DFT (PBEsol) run on NaAs (space group #19), pressurized to 3 GPa (remark: doubtful: the cell may not be fully relaxed) finished: length of lattice vector b = 5.961 Å, c-axis lattice parameter = 10.13 Å
DFT (PBEsol) run on CuGaZn (space group Pmmm) finished: mean atomic volume = 15.7 Å3/atom
r2SCAN meta-GGA run on B3N2As (space group Imm2) (remark: doubtful: it includes the strain energy of another functional's geometry) finished: formation energy = -0.31 eV per atom
DFT (PBEsol) run on Pb3GeSSe7, 2D slab, with the lattice vectors of Sn3GeSSe7 finished: avg. NN distance rNN = 2.633 Å, separation of the outermost nuclei along the surface normal = 3.883 Å, mean distance between the lead site and the 6 closest atoms = 2.767 Å
PBE+U run on Ca2NdFe3O7 (space group Pmm2) finished: lattice parameter a = 3.685 Å, length of lattice vector b = 4.081 Å, c-axis lattice parameter = 23.37 Å
GFN1-xTB (tight binding) run on WNbS4 (space group #8), biaxially strained by -1% in the (100) plane finished: mean density of states in a window of roughly ±0.2 eV centred on EF = 0.693 states/eV per atom, mean biaxial stress (tension positive) = -1.936 GPa
GW (G₀W₀@PBE) run on Ga3P2As (space group P3m1) finished: calculated minimum direct energy gap = 1.767 eV
rigid-ion Morse (force field) run on TiZrBa2O6 (space group #123) (remark: without LO-TO splitting) finished: ω_max(Γ) = 877 cm-1
DFT (PBE) run on rock-salt LaP (space group #225), biaxially strained by +1.2% in the (001) plane finished: mass density = 4.987 g cm⁻³, avg. NN distance rNN = 3.014 Å, minimum first-shell distance around P = 3.014 Å, longest P bond length in the first coordination shell = 3.063 Å, εzz (z normal to the (001) plane) = -0.405 % [experimental value: unstrained LaP (Fm-3m): density 5.22 g/cm³]
MACE-MPA-0 (machine-learned potential) run on Ir3RhO8 (space group #65) finished: Hill-averaged shear modulus GH = 76.97 GPa, Young's modulus (Voigt–Reuss–Hill average) = 208.6 GPa
TPSS run on IrV2HfO8 (space group #12) finished: magnetic moment per atom = 0.08 μB per atom
WC run on Co4Ni3Cu (space group Pmmm), +3% uniaxial strain along [010] finished: calculated energy gap = 0.00 eV
DFT (PBEsol) run on MoLa2O6 (space group #162) finished: calculated minimum direct energy gap = 1.740 eV [experimental value: MoLa2O6 (I-42m): band gap 3.65 eV (powder, absorption edge from reflection spectrum)]
DFT-LDA run on wurtzite InAs (space group #186), biaxially strained by +0.5% in the (11-20) plane finished: lowest q = 0 optical phonon frequency ν_opt (minus sign if imaginary) = 39.42 cm-1
DFT (PBEsol) run on InAl5N6 (space group P3m1), +3.6% shear strain between [0001] and [11-20] finished: orientationally averaged effective hole mass (harmonic average) = 0.779 m_e, strain-induced change in total energy = 3.909 meV atom⁻¹, shear stress component = 3.081 GPa
DFT (PBE) run on GaGeTe, 2D slab finished: valence band maximum below the vacuum level = 5.02 eV
DFT (PBE) run on Ti3W3Zr2Si8 (space group #25), under uniaxial strain of +1.5% in the [001] direction finished: mean atomic volume = 15.9 Å3/atom
DFT (PBE) run on MoWN2 (space group #156), ordering with P3m1 symmetry, 12% of pairs unlike finished: lattice parameter a = 2.859 Å, c-axis lattice parameter = 11.51 Å, mass density = 12.55 g cm⁻³, avg. NN distance rNN = 2.163 Å
DFT (PBEsol) run on Ga3PAs2 (space group P3m1) finished: mean atomic volume = 21.8 Å3/atom
SevenNet-l3i5 (machine-learned potential) run on BaPbRu2O6 (space group P4/nbm) finished: formation energy = -1.31 eV per atom
DFT (PBE) run on Al2B2N3Sb (space group #38) finished: formation energy = -0.20 eV per atom
PBE+D3(BJ) run on Ga2InN3 (space group #119), under uniaxial strain of +2% in the [001] direction finished: conduction-band effective mass = 0.07 m_e
rigid-ion Morse (force field) run on Ba2ZrSnO6 (space group P4/mmm) finished: mean atomic volume = 14.4 Å3/atom
DFT (PBE) run on Ta2Hf (space group #227) finished: lowest q = 0 optical phonon frequency ν_opt (minus sign if imaginary) = -28.30 cm-1
DFT (PBE) run on InGaSe2 (space group I222) finished: mean atomic volume = 26.6 Å3/atom
DFT (PBE) run on InLuN2 (space group #123) finished: mass density = 9.921 g cm⁻³, avg. NN distance rNN = 2.368 Å, lattice parameter a = 3.348 Å, c-axis lattice parameter = 4.744 Å, mean distance between the lutetium site and the 6 closest atoms = 2.369 Å
DFT (PBE) run on Ni3Pd3Na2Ge4 (space group #191), under uniaxial strain of -0.5% in the [0001] direction finished: average Poisson strain = 0.246 %
revPBE run on Tl6SiGeF14 (space group Cmmm), at 3 GPa finished: conduction-band effective mass = 0.48 m_e
DFT (PBE) run on Sr2KAsCl2 (space group #187) finished: formation energy = -1.70 eV per atom
PET-OMat-S+D3(BJ) (machine-learned potential) run on SnPtS4 (space group P2/m), +1% biaxial strain in the (100) plane (remark: without LO-TO splitting) finished: ω_max(Γ) = 332 cm-1
CHGNet 0.3.0 (machine-learned potential) run on YNaAsBr (space group #123), biaxially strained by -3% in the (001) plane finished: strain-induced change in total energy = 17.39 meV atom⁻¹, mean biaxial stress (tension positive) = -3.941 GPa
DFT (PBEsol) run on Ga2AlAs3 (space group Imm2) finished: longest Al bond length in the first coordination shell = 2.460 Å